Calculated properties

Within DFT-PBE, Ba2MnTaO6 (I4/mmm) is found to have a mean atomic volume of 13.8 Å3/atom. MnNiSi (#62) was studied in DFT-PBE, where its mass density equals 6.55 g/cm3, its energy relative to competing phases equals -24 meV atom⁻¹, its cohesive energy per atom equals 4.88 eV per atom and its total density of states (TDOS) at E$_F$ equals 0.41 per eV per atom. Within DFT-PBE, Dy3Ir3Sb2 (Cmcm) (remark: 4f levels left out) is found to have a calculated energy band gap of 0.00 eV. EuCoAl$_3$Si (#63) was studied in DFT (r2SCAN), where its calculated energy band gap equals 0.00 eV. Within DFT (r2SCAN), MnVO$_3$ (#148) is found to have a mass density of 4.93 g/cm3. YPd$_2$B$_2$C (#139) was studied in DFT (r2SCAN), where its E$_f$ equals -0.55 eV per atom. KInZrS$_4$ (#11) was studied in DFT (r2SCAN), where its mean atomic volume equals 27.0 Å3/atom. CaEu$_3$N$_2$Br$_2$ (#8) was studied in DFT (r2SCAN), where its mass density equals 6.44 g/cm3, its energy relative to competing phases equals 13 meV atom⁻¹, its cohesive energy per atom equals 4.22 eV per atom and its total density of states (TDOS) at E$_F$ equals 0.33 per eV per atom. Within DFT (r2SCAN), Rb$_2$Li$_2$SnO$_4$ (#14) is found to have an E$_f$ of -1.81 eV per atom. Within hybrid DFT (HSE06), BiSb (R3m) is found to have a calculated minimum direct band gap of 0.46 eV. Within r2SCAN+rVV10, Tl$_3$Be$_2$Br$_{11}$ (#5) is found to have a calculated energy band gap of 2.10 eV. ordered Hf$_{1.5}$Ti$_{0.5}$Ge (#131) was studied in DFT (r2SCAN), where its E$_f$ equals -0.69 eV per atom. Within DFT (r2SCAN), Mn$_2$O$_3$ (#14) is found to have a net spin moment of 0.00 μB/atom. Within r2SCAN+rVV10, NaAgAl$_2$S$_4$ (#7) is found to have a net spin moment of 0.00 μB/atom. Within r2SCAN+rVV10, Ca(OH)$_2$ (#14) is found to have a shear modulus G of 37 GPa and a Young's modulus of 92 GPa. Experiment gives Ca(OH)2 (P-3m1) a shear modulus of 21.2 GPa (single crystal, Brillouin scattering). Experiment gives Ca(OH)2 (P-3m1) a Young's modulus of 38 GPa. KH$_4$IF$_4$ (#38) was studied in DFT (r2SCAN), where its mass density equals 2.34 g/cm3, its energy relative to competing phases equals 24 meV atom⁻¹ and its cohesive energy per atom equals 3.15 eV per atom. K$_2$CrBr$_4$ (#12) was studied in r2SCAN+rVV10, where its net spin moment equals 0.00 μB/atom. Within PBE+U, CdMnV$_2$O$_6$ (#51) is found to have a mass density of 3.78 g/cm3. Eu$_2$CoSi$_3$ (#69) was studied in DFT-PBE, where its mass density equals 6.10 g/cm3, its energy relative to competing phases equals 80 meV atom⁻¹, its cohesive energy per atom equals 4.32 eV per atom and its total density of states (TDOS) at E$_F$ equals 1.40 per eV per atom. Within r2SCAN+U, LaAc$_3$Fe$_4$O$_{12}$ (#155) is found to have a mass density of 8.16 g/cm3 and an energy relative to competing phases of 3 meV atom⁻¹. Ba$_4$P$_2$O (#139) was studied in r2SCAN+rVV10, where its mass density equals 4.75 g/cm3, its energy relative to competing phases equals 12 meV atom⁻¹ and its cohesive energy per atom equals 4.40 eV per atom. CsCrCl3 (C2/c) was studied in r2SCAN+U, where its mean atomic volume equals 28.8 Å3/atom. As measured, CsCrCl3 (P63mc) has a volume of 28.38 Å³/atom (diffraction). Within r2SCAN+rVV10, CaYbAs (#139) (remark: the magnetic order is undecided) is found to have a net spin moment of 0.02 μB/atom. Within r2SCAN+U, NaMnB$_2$O$_5$ (#15) is found to have a mean atomic volume of 10.5 Å3/atom.